{"compound": "Cd4AsPCl2", "space_group": "Pm", "system": "62% unlike-species pairs, Pm ordering", "method": "rev-vdW-DF2", "average volume per atom [Å^3/atom]": 27.4}
{"compound": "PbGa4Te7", "space_group": "P-3m1", "system": "-1.5% biaxial strain in the (0001) plane", "method": "PBE+D3(BJ)", "average volume per atom [Å^3/atom]": 26.6}
{"compound": "TiPtS4", "space_group": "P2/m", "method": "PBE+rVV10L", "average volume per atom [Å^3/atom]": 19.4}
{"compound": "NaHF2", "space_group": "R-3m", "system": "-1.2% uniaxial strain along [0001]", "method": "GGA-PBEsol", "average volume per atom [Å^3/atom]": 12.1, "expt.": "unstrained NaHF2 (R-3m): volume 11.98 Å³/atom (diffraction)"}
{"compound": "CdZn5O6", "space_group": "Cm", "method": "PET-MAD-S 1.6 (machine-learned potential)", "average volume per atom [Å^3/atom]": 12.5}
{"compound": "2H-GaSb", "system": "from an initial WZ structure", "method": "GGA-PBE", "average volume per atom [Å^3/atom]": 30.0}
{"compound": "ZrWHf2N4", "space_group": "P-3m1", "method": "PET-OMat-S (machine-learned potential)", "average volume per atom [Å^3/atom]": 11.8}
{"compound": "Sr2RuNbO6", "space_group": "P4/mmm", "method": "SevenNet-0 (machine-learned potential)", "average volume per atom [Å^3/atom]": 13.2}
{"compound": "C15 TiCo2", "system": "-1.5% [001] uniaxial strain", "method": "GGA-PBE", "average volume per atom [Å^3/atom]": 12.1, "expt.": "unstrained TiCo2 (Fd-3m): volume 12.55 Å³/atom (diffraction)"}
{"compound": "NiGe", "space_group": "P213", "method": "MACE-MPA-0 (machine-learned potential)", "average volume per atom [Å^3/atom]": 13.0, "expt.": "NiGe (Pnma): volume 13.40 Å³/atom (diffraction)"}
{"compound": "GeSi3O8", "space_group": "P321", "system": "under biaxial strain of +2% in the (0001) plane", "method": "GGA-PBEsol", "average volume per atom [Å^3/atom]": 16.9}
{"compound": "ZnCdGe2O6", "space_group": "R3", "method": "GGA-PBE", "average volume per atom [Å^3/atom]": 11.1}
{"compound": "MoSTe", "space_group": "P3m1", "system": "+1% biaxial strain in the (0001) plane", "method": "rVV10", "average volume per atom [Å^3/atom]": 22.6}
{"compound": "MnPS3", "space_group": "C2/m", "method": "rev-vdW-DF2", "average volume per atom [Å^3/atom]": 19.9}
{"compound": "InGa3Al3Sb7", "space_group": "Cm", "method": "PET-OMAD-S (machine-learned potential)", "average volume per atom [Å^3/atom]": 29.6}
{"compound": "SnS2", "space_group": "P42/nmc", "method": "PBE+D3(BJ)", "average volume per atom [Å^3/atom]": 25.4}
{"compound": "MgZnO2", "space_group": "R-3m", "system": "under biaxial strain of -4.5% in the (0001) plane", "method": "rigid-ion Morse (force field)", "average volume per atom [Å^3/atom]": 8.7}
{"compound": "zinc blende SnGe", "method": "PET-OMat-S (machine-learned potential)", "average volume per atom [Å^3/atom]": 30.0}
{"compound": "NiAs2O6", "space_group": "P-31m", "system": "under biaxial strain of +2% in the (0001) plane", "method": "GGA-PBE", "average volume per atom [Å^3/atom]": 10.4}
{"compound": "GeSiO4", "space_group": "P321", "method": "r²SCAN", "average volume per atom [Å^3/atom]": 16.7}
{"compound": "PbMgFeH6", "space_group": "F-43m", "system": "at 16 GPa", "method": "revPBE", "average volume per atom [Å^3/atom]": 8.0}
{"compound": "AsI3", "space_group": "R-3", "method": "LDA", "average volume per atom [Å^3/atom]": 34.2, "expt.": "volume 40.19 Å³/atom (diffraction)"}
{"compound": "β-quartz SiO2", "system": "under biaxial strain of +1% in the (11-20) plane", "method": "BKS (force field)", "average volume per atom [Å^3/atom]": 13.9, "expt.": "unstrained SiO2 (P6222): volume 13.23 Å³/atom (diffraction)"}
{"compound": "Ga5AlN6", "space_group": "R3", "method": "r²SCAN", "average volume per atom [Å^3/atom]": 11.3}
{"compound": "Cd4S2SeTe", "space_group": "P3m1", "system": "30% unlike-species pairs, P3m1 ordering", "method": "Stillinger-Weber (force field)", "average volume per atom [Å^3/atom]": 27.6}
{"compound": "delafossite CuTaN2", "space_group": "R-3m", "system": "under biaxial strain of +2.4% in the (0001) plane", "method": "r²SCAN", "average volume per atom [Å^3/atom]": 12.9, "expt.": "unstrained CuTaN2 (R-3m): volume 12.38 Å³/atom (293 K, diffraction)"}
{"compound": "Zr3Hf2O10", "space_group": "I4/mmm", "system": "at 1.5 GPa", "method": "PET-OMat-S (machine-learned potential)", "average volume per atom [Å^3/atom]": 11.0}
{"compound": "ZrFeSi", "space_group": "Pnma", "method": "GGA-PBE", "average volume per atom [Å^3/atom]": 14.9}
{"compound": "Ga3ScO6", "space_group": "R3", "method": "GFN1-xTB (tight binding)", "average volume per atom [Å^3/atom]": 10.1}
{"compound": "FeCo7", "space_group": "P4/mmm", "system": "-0.5% [100] uniaxial strain", "method": "GGA-PBEsol", "average volume per atom [Å^3/atom]": 10.5}
{"compound": "A15 Nb3Sn", "method": "r²SCAN", "average volume per atom [Å^3/atom]": 18.6, "expt.": "volume 18.33 Å³/atom (diffraction)"}
{"compound": "Li2NbBiO6", "space_group": "R-3", "system": "under biaxial strain of -2% in the (11-20) plane", "method": "PET-MAD-S 1.6 (machine-learned potential)", "average volume per atom [Å^3/atom]": 10.9}